r²SCAN predicts that low-pressure magnesium boron nitride (biaxial ε∥ = -1%, (0001) plane) has a volume of 12.1 Å³ per atom. In the lab, unstrained Mg3BN3 (P63/mmc) shows a volume of 12.46 Å³/atom (diffraction). HSE06 predicts that cobalt phosphosulfide (Pmn2_1) (+2% strain along the [100] axis, no transverse cell relaxation) has a lowest zone-center optical phonon frequency (negative if imaginary) of 202.2 cm⁻¹. PBEsol+SOC gives RbErTe2 (R-3m) (lattice parameters set to KErTe2 values) (remark: doubtful) an electronic DOS in a window of about ±0.2 eV centered on the Fermi energy of 1.571 states/eV per atom. PBEsol gives ordered Mg0.4Cd0.2Zn0.4O (I-4m2) a heat of formation of -1.83 eV atom⁻¹. r²SCAN predicts that ZrCuGaSn (P-1) has an electronic DOS in a window of about ±0.4 eV centered on the Fermi energy of 0.337 states/eV per atom and a highest zone-center phonon frequency of the computed cell of 243.6 cm⁻¹. HSE06 gives Al4InNAs4 (Imm2) a heat of formation of -0.55 eV atom⁻¹. r²SCAN+D3(BJ)-ATM gives TaNbCu3Al3 (P4mm) (biaxial ε∥ = +1.5%, (001) plane) a volume of 14.7 Å³ per atom. PBEsol gives TaIr5 (Cmmm) (biaxial ε∥ = -0.75%, (001) plane) an electronic DOS in a window of about ±0.2 eV centered on the Fermi energy of 0.592 states/eV per atom, a strain energy per atom of 3.287 meV per atom and an average in-plane normal stress (+ tensile, − compressive) of -4.901 GPa. r²SCAN gives WRuIr2 (Cmcm) a lowest zone-center optical phonon frequency (negative if imaginary) of 102.9 cm⁻¹. r²SCAN gives As5AlN3P3 (P3m1) a volumetric mass density of 3.623 g/cm3, a mean nearest-neighbor separation of 2.131 Å, a lattice parameter a of 3.627 Å, a lattice constant c of 21.58 Å and a mean first-shell distance at the As site of 2.279 Å. PBEsol gives AuCu2Sn (I-4m2) a C33 of 170.0 GPa, a C44 of 24.28 GPa, a direction-averaged ωp of 6.759 eV, an in-plane Drude plasma frequency of 7.032 eV, a c-axis Drude plasma frequency of 6.175 eV and a direction-averaged resistivity scaling figure of merit (ρ0λ) of 10.56 10⁻¹⁶ Ω m². optB88-vdW predicts that ordered Na0.5Li1.5BeTe1.5S0.5 (Cm) (remark: doubtful: it includes the strain energy of another functional's geometry) has a heat of formation of -0.87 eV atom⁻¹. r²SCAN gives Pd2Au (I4/mmm) (remark: without LO-TO splitting) a maximum zone-center phonon frequency (no LO-TO splitting) of 186 cm⁻¹. HSE06 gives PtPd (P-6m2) an electronic DOS in a window of about ±0.2 eV centered on the Fermi energy of 1.230 states/eV per atom and an average band velocity magnitude at EF of 4.004 10⁵ m/s. r²SCAN+rVV10 predicts that Sn2Sc2S5 (P-3m1) has a lowest zone-center optical phonon frequency (negative if imaginary) of 45.69 cm⁻¹. r²SCAN predicts that Si2Se2SO (C2) has an ε(0) of 6.9.